GGA-PBE run on Li3Rh4SiB2 (P4/mbm) finished: cell volume per atom = 12.3 Å^3/atom
GGA-PBE run on Cs2BaVI6 (P31c) finished: cell volume per atom = 51.5 Å^3/atom
r²SCAN run on YMnCo4 (P63/mmc) finished: cell volume per atom = 14.3 Å^3/atom
r²SCAN run on Mo5Be2B4 (Cmmm) finished: cell volume per atom = 10.2 Å^3/atom
r²SCAN run on Nd2PdO4 (I4/mmm) finished: cell volume per atom = 14.2 Å^3/atom
r²SCAN run on NaYSi2O6 (P21/c) finished: cell volume per atom = 13.3 Å^3/atom
r²SCAN+rVV10 run on TlCuThTe3 (Cmcm) finished: cell volume per atom = 31.8 Å^3/atom
r²SCAN+U run on Ag3Mn2F7 (Cm) finished: cell volume per atom = 13.7 Å^3/atom
r²SCAN+D3 run on ScAl2SbTe6 (Pm) finished: cell volume per atom = 32.0 Å^3/atom
r²SCAN+rVV10 run on Cs4AsI (P4/mmm) finished: cell volume per atom = 55.6 Å^3/atom
r²SCAN+rVV10 run on Tl2Pt3Se4 (Cmmm) finished: cell volume per atom = 22.8 Å^3/atom
r²SCAN run on CuAlS2 (Cmmm) finished: cell volume per atom = 19.3 Å^3/atom [lab value: CuAlS2 (I-42d): volume 18.38 Å³/atom (diffraction)]
r²SCAN run on Li3SCl (R-3m) finished: cell volume per atom = 17.4 Å^3/atom
GGA-PBE run on CaPt (Pm-3m) finished: cell volume per atom = 21.3 Å^3/atom
r²SCAN+rVV10 run on Ag3Au5S4 (P1) finished: cell volume per atom = 20.3 Å^3/atom
r²SCAN+rVV10 run on tetradymite Bi2Te2S finished: cell volume per atom = 31.9 Å^3/atom [lab value: volume 32.29 Å³/atom (diffraction)]
r²SCAN run on LiRhAl2 (Fm-3m) finished: cell volume per atom = 13.4 Å^3/atom [lab value: volume 13.35 Å³/atom (diffraction)]
r²SCAN run on K2AuAlAs2 (Ibam) finished: cell volume per atom = 27.5 Å^3/atom
r²SCAN run on ZrNbBe4 (F-43m) finished: cell volume per atom = 12.4 Å^3/atom
GGA-PBE run on CsK2Bi (Fm-3m) finished: cell volume per atom = 44.4 Å^3/atom
r²SCAN run on Gd2Ir2CuSi3 (Amm2) finished: cell volume per atom = 17.5 Å^3/atom
GGA-PBEsol run on MgTi2TaN5 (Cm) finished: cell volume per atom = 10.9 Å^3/atom
PBE0 run on Ba2SrWO6 (C2/m) finished: cell volume per atom = 15.8 Å^3/atom
HSE06 run on CsCuHg2Se3 (P42/mmc) finished: cell volume per atom = 29.3 Å^3/atom